Crystal	Space group	Case	Theory	Remark	Result	experiment
Y2VIr3	R-3m, #166	-	PET-OMat-S (machine-learned potential)	-	elastic constant C44 52.41 GPa; Poisson's ratio from the Hill-averaged bulk and shear moduli 0.309; polycrystalline longitudinal sound velocity 4.626 km s⁻¹; polycrystalline transverse sound velocity 2.430 km s⁻¹; Debye temperature derived from elastic moduli 308.9 K	-
Mo4N3	Cmmm, #65	-	PBEsol	-	Debye temperature derived from elastic moduli 621.9 K	-
CsMgAgSe2	Cmme, #67	-	PBEsol	-	cell volume per atom 29.1 Å3/atom	-
V3MoN4	P-6m2	-	HSE06	-	wavenumber of the lowest-lying optical phonon at the Brillouin zone centre (negative if imaginary) 268.1 cm⁻¹	-
Sc2AuIn	P4/mmm	at 2 GPa	LDA	-	electronic DOS in a window of about ±0.2 eV centered on the Fermi energy 0.759 states/eV per atom	-
Hf3CO2	Immm, #71	biaxially strained by -1% in the (001) plane	vdW-DF-cx	-	computed E_g 0.00 eV	-
In5P2As3	Cm, #8	at 6 gigapascals	HSE06	-	computed E_g 1.24 eV	In5P2As3 (alloy, F-43m): band gap 0.79 eV (film, 77 K, photoluminescence)
InAl2N3	P3m1, #156	at 3 gigapascals	r2SCAN	-	cell volume per atom 11.9 Å3/atom	-
Ti6PdIn	Pm-3	-	mBEEF	-	formation energy -0.30 eV/atom	-
NaAsCO	R-3, #148	-	r2SCAN	without LO-TO splitting	highest Γ-point phonon frequency 895 cm⁻¹	-
MgCdS2	I41/amd	-	AM05	-	formation energy -0.90 eV/atom	-
Heusler Co2FeSn	-	-	HSE06	-	cell volume per atom 13.4 Å3/atom	-
YRuPdSi2	I-4m2, #119	-	r2SCAN	-	computed E_g 0.00 eV	-
La2Co3Ge	R-3m, #166	-	rSCAN	-	electronic DOS in a window of about ±0.2 eV centered on the Fermi energy 0.671 states/eV per atom	-
Sb4AlNAs4	I-4	on the lattice of Sb4GaNAs4	PBEsol	-	wavenumber of the lowest-lying optical phonon at the Brillouin zone centre (negative if imaginary) 49.72 cm⁻¹	-
VMnAl	I4mm, #107	-	SCAN+rVV10	-	formation energy -0.26 eV/atom	-
Ti3NbC2N2	P4mm, #99	-	PET-OMAD-S (machine-learned potential)	-	cell volume per atom 9.9 Å3/atom	-
Na3Cd2Cl7	I4/mmm, #139	-	vdW-DF-C09	-	hole effective mass m_h* harmonically averaged over directions 1.737 m_e	-
Mg2ZnCd3Se6	P1, #1	-	r2SCAN	-	cell volume per atom 26.9 Å3/atom	-
Heusler TiCu2Al	-	uniaxial strain ε = +3% along [110]	HSE06	-	electronic DOS in a window of about ±0.2 eV centered on the Fermi energy 0.348 states/eV per atom; mean Fermi velocity ⟨v_F⟩ 6.138 10⁵ m/s; elastic strain energy 4.294 meV per atom; tension-positive uniaxial stress 4.376 GPa	-
MgInAlTe4	I-4, #82	uniaxial strain ε = +2% along [100]	PBE0-1/3	-	computed min. direct gap 3.479 eV	-
SrCa5O6	C2/m, #12	under biaxial strain of -1.5% in the (001) plane, other dimensions fixed	r2SCAN	-	mean distance to the closest neighbouring atom 2.355 Å; smallest first-neighbour distance of strontium 2.470 Å; maximum first-shell bond length around strontium 2.476 Å	-
tetragonal zircon bismuth vanadate	I41/amd, #141	-	HSE06	-	computed E_g 3.73 eV	-
Co4Al3Si	Im-3m, #229	-	LDA	-	net magnetic moment μ 0.11 Bohr magnetons per atom	-
Fr2SnCl4	I4/mmm, #139	-	HSE06	-	computed min. direct gap 2.121 eV	-
MgCu2SnSSe3	Cm, #8	-	PBEsol	without LO-TO splitting	highest Γ-point phonon frequency 331 cm⁻¹	-
MgZrIrAl	F-43m, #216	at the lattice parameters of MgZrIrIn	PBEsol	without LO-TO splitting	highest Γ-point phonon frequency 304 cm⁻¹	-
Al3Sn	Pm-3m, #221	-	r2SCAN	-	electronic DOS in a window of about ±0.2 eV centered on the Fermi energy 0.400 states/eV per atom; ħω_p (directional average) 11.80 eV; direction-averaged ρλ 5.662 10⁻¹⁶ Ω m²	-
CdSbO2Cl	P21/m	-	PBEsol	-	hole effective mass m_h* harmonically averaged over directions 1.117 m_e; shear modulus (VRH average) 19.32 GPa; Young's modulus (Voigt–Reuss–Hill average) 52.02 GPa; Poisson's ratio from the Hill-averaged bulk and shear moduli 0.346; polycrystalline longitudinal sound velocity 3.815 km s⁻¹	-
fluorite-type PtSn2	Fm-3m, #225	-	PET-OMAD-S (machine-learned potential)	-	cell volume per atom 22.3 Å3/atom	volume 22.19 Å³/atom (diffraction)
Hg2Zn3S2Te3	Imm2	+1% uniaxial strain along [100]	HSE12+SOC	-	cell volume per atom 27.3 Å3/atom	-
BaIr2Sb2	I4/mmm, #139	-	r2SCAN	-	ρ 10.16 g/cc; mean distance to the closest neighbouring atom 2.803 Å; unit-cell parameter a 4.246 Å; length of lattice vector c 13.88 Å; average of the 4 shortest interatomic distances from the Sb site 2.609 Å	-